Computed values

Calculations on MgBe2P2 (space group P-3m1) with HSE06 hybrid DFT yield a calculated band gap of 1.3 eV.
Calculations on O4TiV2 (space group P-1) with r²SCAN+U yield a mean atomic volume of 11 Å³/atom.
With r2SCAN meta-GGA, we obtain for a (0001)-oriented In3Lu5 surface (space group P63/mcm) an E_vac − EF of 3.2 eV.
With r2SCAN meta-GGA, we obtain for the (331) surface of MgAg2In (space group Fm-3m) an E_vac − EF of 4.0 eV.
Calculations on a (132)-oriented Mo8NbW2 surface (space group C2/m) with r2SCAN meta-GGA yield an E_vac − EF of 4.0 eV.
Calculations on AlLa (space group Cmcm) with r²SCAN, from the optical spectrum yield a plasma frequency of the conduction electrons of 2.63 eV.
Calculations on AgInGeSe4 (space group I-4) with r²SCAN, of the electrons alone, at long wavelengths yield an optical anisotropy Δn of 0.003 and a real part of the refractive index of 2.806.
With r2SCAN meta-GGA, we obtain for OSc6Sn2 (space group P-3m1) a width of the hyperbolic energy window of 0.00 eV, a metric chroma (C*) of 5, a L* colour parameter of 72, a CIELAB red–green component of 0.00, a CIE b* of 5 and a smallest principal plasma frequency ħω_p of 1.98 eV.
Calculations on scandium dioxide (ScO2) (space group C2/m) with HSE06, on the structure from r²SCAN, of the electrons alone, at long wavelengths yield a HSE06-calculated refractive-index anisotropy Δn of 0.176 and an index of refraction calculated with HSE06 of 2.022.
Calculations on O9V2Zn4 (space group P21) with DD-r²SCANH with spin-orbit coupling yield a bandgap difference (lowest direct − fundamental, DD-r2SCANH) of 0.02 eV.
Calculations on AgGaGeSe4 (space group I-4) with r2SCAN meta-GGA yield a mean atomic volume of 26 Å³/atom.
Calculations on CoGa3Zr4 (space group Pmm2) with r2SCAN meta-GGA yield a largest site-resolved magnetic moment of 1.23 Bohr magnetons, a magnetisation μ0M of 0.00 T, an absolute spin polarisation at the Fermi level of 0.00 % and a min(E_non-FM) − EFM of -35 meV per magnetic atom.
Experimentally, SrCa(CO3)2 (Pmc21) has a volume of 12.24 Å³/atom (diffraction). With r2SCAN meta-GGA, we obtain for SrCa(CO3)2 (space group Pmc21) a mean atomic volume of 12 Å³/atom.
Calculations on CrMnSi2 (space group P21) with r²SCAN, at 300 K with vibrations yield an equilibrium volume at 300 K (r2SCAN + phonons) of 12.02 Å³/atom.
Calculations on ordered Cd0.8Zn0.2Se (space group I-4) with r2SCAN meta-GGA yield a calculated band gap of 1.1 eV.
Calculations on mercurous tungstate (Hg2WO4) (space group C2/c) (temperature: 900, bands: hse06, carriers: holes, doping: 19) with strained cells' levels (r²SCAN, without spin-orbit coupling) yield a DP constant for holes of 4.1 eV.